| Formula | Space group | Case | Method | Remark | Result | lab value |
|---|---|---|---|---|---|---|
| CoRh | - | (100) film, t_film ≈ 8 Å, surface ∥ parent {0001}_hex | AM05 | - | net magnetic moment 1.2 μB per atom | - |
| orthorhombic PtSi(1 0 0) surface | - | film thickness 8.4 Å | PBEsol | - | mean distance to the nearest neighbour 2.386 Å; distance between the film's outermost nuclei 7.306 Å; shortest distance between two atoms 2.350 Å | - |
| CsCl-type PdLi(1 1 0) surface | Pm-3m, cubic | film thickness 10.4 Å | PBE | - | surface energy 1.0 J/m² | - |
| Ni3Co2Fe5(1 1 0) surface | P2/m, monoclinic | film thickness 8.5 Å | PET-OMat-S (machine-learned potential) | - | surface energy 2.5 J/m² | - |
| epsilon-SnAg3(1 0 0) surface | - | film thickness 9.5 Å | MACE-MPA-0 (machine-learned potential) | - | surface energy 0.6 J/m² | - |
| Ba2CaMoO6 | Fm-3m | (110) surface, 9.0 Å film | PET-MAD-S 1.6+D3(BJ) (machine-learned potential) | - | surface energy 1.3 J/m² | - |
| L10 PtNi | - | - | EAM (force field) | - | volume 13 Å³ per atom | - |
| Pb4S2SeTe | R3m, rhombohedral | neutral antisite S on the Se sublattice, 32-atom supercell at -2% equibiaxial strain parallel to (0001), pure elements as reservoirs | PW91 | doubtful: it includes the strain energy of another functional's geometry | formation energy 0.0 eV | - |
| WGeSi | Cm, monoclinic | - | r²SCAN | - | volume 14 Å³ per atom | - |
| AlAg3Cu2 | P2/m, monoclinic | - | LDA | - | density of states within about 0.4 eV of the Fermi level 0.296 states/eV per atom | - |
| erniggliite (Tl2As2SnS6) | - | neutral Tl monovacancy, 33-atom simulation cell | PBE | - | calculated widest gap near the Fermi level 1.038 eV; calculated gap between filled and empty levels 0.000 eV | undoped Tl2As2SnS6 (P-3): band gap 1.68 eV (powder, diffuse reflectance) |
| HfGeTe4 | Cmc21 | (110) surface, 11.5 Å film | PBE | - | mean distance to the nearest neighbour 2.742 Å; distance between the film's outermost nuclei 11.55 Å; shortest distance between two atoms 2.583 Å | - |